DFT results

According to PBEsol, a nanosheet of orthorhombic germanium(II) sulfide (Pnma, orthorhombic) (2 layers) has a calculated Eg of 1.40 eV. In experiments on GeS (Pnma), the band gap is 1.6 eV (nanostructure, 60 layers, absorption edge).
According to PBE, monoclinic Zr4PtZn (100) (C2/m, monoclinic) (5.4 Å film) has a calculated Eg of 0.00 eV.